{"formula": "orthorhombic TiRhNiCu", "sg": "Pmmm", "case": "lattice parameters set to HfRhNiCu values", "xc": "PBEsol", "lowest ω_opt(Γ) (< 0 if imaginary) [1/cm]": 128.3}
{"formula": "trigonal ordered Cd0.5Zn0.5O", "sg": "P3m1", "xc": "PBEsol", "lowest ω_opt(Γ) (< 0 if imaginary) [1/cm]": 26.02, "lattice thermal conductivity (κxx + κyy + κzz)/3 at 300 K [W/m-K]": 5.549, "300 K lattice thermal conductivity (LTC) transverse to the c axis [W/m-K]": 6.942, "average lattice thermal conductivity of the isotopically pure crystal at 300 K [W/m-K]": 5.711}
{"formula": "Nb", "sg": "Fddd", "case": "-0.75% biaxial strain in the (010) plane", "xc": "PBEsol", "lowest ω_opt(Γ) (< 0 if imaginary) [1/cm]": -34.91}
{"formula": "tetragonal PtCu2Zn3", "sg": "P4/mmm", "xc": "PBEsol", "lowest ω_opt(Γ) (< 0 if imaginary) [1/cm]": 77.26}
{"formula": "ScIrGa2", "sg": "Cmcm", "xc": "PBEsol", "lowest ω_opt(Γ) (< 0 if imaginary) [1/cm]": 65.35}
{"formula": "orthorhombic CrB4", "sg": "Immm", "xc": "r²SCAN", "lowest ω_opt(Γ) (< 0 if imaginary) [1/cm]": 382.2}
{"formula": "tetragonal BeMgSn2Sb4", "sg": "I-42m", "xc": "PBEsol", "lowest ω_opt(Γ) (< 0 if imaginary) [1/cm]": 46.49}
{"formula": "rhombohedral BaMgCu2", "sg": "R-3m", "xc": "PBEsol", "lowest ω_opt(Γ) (< 0 if imaginary) [1/cm]": 62.90}
{"formula": "Cd4S3Se", "sg": "P-4m2", "xc": "r2SCAN+D3(BJ)", "lowest ω_opt(Γ) (< 0 if imaginary) [1/cm]": 38.96, "direction-averaged optical dielectric constant": 5.738, "isotropically averaged refractive index n(λ → ∞)": 2.396, "expt.": "CdSe0.25S0.75 (alloy, P63mc): refractive index = 2.32 (film, transmission)"}
{"formula": "monoclinic ordered Hg0.5Zn0.5Se0.5S0.5", "sg": "Cc", "xc": "r²SCAN", "lowest ω_opt(Γ) (< 0 if imaginary) [1/cm]": 32.35}
{"formula": "rhombohedral CaVO2", "sg": "R-3m", "xc": "CHGNet 0.3.0 (machine-learned potential)", "remark": "not the ground state", "lowest ω_opt(Γ) (< 0 if imaginary) [1/cm]": 141.6}
{"formula": "tetragonal Ba2InO3Br", "sg": "P4/nmm", "xc": "PBEsol", "lowest ω_opt(Γ) (< 0 if imaginary) [1/cm]": 37.38, "direction-averaged optical dielectric constant": 4.450, "isotropically averaged refractive index n(λ → ∞)": 2.110}
{"formula": "delta′-Ti2N", "sg": "I41/amd", "case": "(100)-plane biaxial strain: -1%", "xc": "r²SCAN", "lowest ω_opt(Γ) (< 0 if imaginary) [1/cm]": 219.2}
{"formula": "trigonal ZrTi2S3Se3", "sg": "P3m1", "xc": "rVV10", "lowest ω_opt(Γ) (< 0 if imaginary) [1/cm]": 23.98}
{"formula": "PdSbAs", "sg": "Pmn21", "xc": "optB88-vdW", "lowest ω_opt(Γ) (< 0 if imaginary) [1/cm]": 77.12}
{"formula": "trigonal MgZrTeO6", "sg": "P312", "case": "(11-20)-plane biaxial strain: +1%", "xc": "r²SCAN", "lowest ω_opt(Γ) (< 0 if imaginary) [1/cm]": 53.80}
{"formula": "tetragonal Ba2Co2OSe2F2", "sg": "I4/mmm", "xc": "SevenNet-l3i5 (machine-learned potential)", "lowest ω_opt(Γ) (< 0 if imaginary) [1/cm]": 57.92}
{"formula": "rhombohedral ordered In0.2Ga0.8P0.4As0.6", "sg": "R3m", "case": "(0001)-plane biaxial strain: -2.4%", "xc": "MACE-MPA-0 (machine-learned potential)", "lowest ω_opt(Γ) (< 0 if imaginary) [1/cm]": 39.20}
{"formula": "tetragonal Rb2ZnGeS4", "sg": "I-42m", "case": "lattice parameters set to Rb2ZnGeSe4 values", "xc": "PBEsol", "lowest ω_opt(Γ) (< 0 if imaginary) [1/cm]": 25.70}
{"formula": "orthorhombic W3VC4", "sg": "Cmm2", "xc": "PET-MAD-S 1.6 (machine-learned potential)", "lowest ω_opt(Γ) (< 0 if imaginary) [1/cm]": 179.6}
{"formula": "rhombohedral As4Se3", "sg": "R-3m", "xc": "r2SCAN+D3(BJ)", "lowest ω_opt(Γ) (< 0 if imaginary) [1/cm]": 24.26}
{"formula": "tetragonal MgIn2GeN4", "sg": "I-42m", "case": "lattice parameters set to MgIn2SnN4 values", "xc": "PBEsol", "lowest ω_opt(Γ) (< 0 if imaginary) [1/cm]": 131.0}
{"formula": "hexagonal YNiAs", "sg": "P63/mmc", "xc": "PBEsol", "lowest ω_opt(Γ) (< 0 if imaginary) [1/cm]": 66.96}
{"formula": "tetragonal Nb5Fe", "sg": "P4/mmm", "case": "ε_biax = +1.6% in the (001) plane, all other strains zero", "xc": "MEAM (force field)", "lowest ω_opt(Γ) (< 0 if imaginary) [1/cm]": 60.40}
{"formula": "tetragonal Au2Cu2SnIn", "sg": "I4mm", "xc": "PBEsol", "lowest ω_opt(Γ) (< 0 if imaginary) [1/cm]": 48.47}
{"formula": "tetragonal ordered TlCd0.5Zn0.5F3", "sg": "P4/mmm", "case": "ε_biax = +2.4% in the (001) plane, all other strains zero", "xc": "PBEsol", "lowest ω_opt(Γ) (< 0 if imaginary) [1/cm]": -44.90, "direction-averaged optical dielectric constant": 3.319, "isotropically averaged refractive index n(λ → ∞)": 1.822, "birefringence (ne − no)": 0.009}
{"formula": "tetragonal CoAgSn4", "sg": "P4/mmm", "xc": "PBEsol", "lowest ω_opt(Γ) (< 0 if imaginary) [1/cm]": 56.75}
{"formula": "cubic HfCu3", "sg": "Pm-3m", "case": "lattice parameters set to VCu3 values", "xc": "PBEsol", "lowest ω_opt(Γ) (< 0 if imaginary) [1/cm]": 104.4}
{"formula": "tetragonal ordered CuIn0.5Ga0.5Te2", "sg": "I-4", "case": "(110)-plane biaxial strain: +1.5%", "xc": "PBEsol", "lowest ω_opt(Γ) (< 0 if imaginary) [1/cm]": 53.00}
{"formula": "Ga5P2As2Sb", "sg": "Imm2", "xc": "PET-OMAD-S (machine-learned potential)", "lowest ω_opt(Γ) (< 0 if imaginary) [1/cm]": 54.25, "lattice thermal conductivity (κxx + κyy + κzz)/3 at 300 K [W/m-K]": 15.89, "average lattice thermal conductivity of the isotopically pure crystal at 300 K [W/m-K]": 16.16}
{"formula": "KFeF6", "sg": "R-3m", "xc": "r²SCAN", "lowest ω_opt(Γ) (< 0 if imaginary) [1/cm]": -39.49}
{"formula": "tetragonal ordered HgS0.5Te0.5", "sg": "P-4m2", "case": "(001)-plane biaxial strain: +2%", "xc": "r²SCAN", "lowest ω_opt(Γ) (< 0 if imaginary) [1/cm]": 15.93}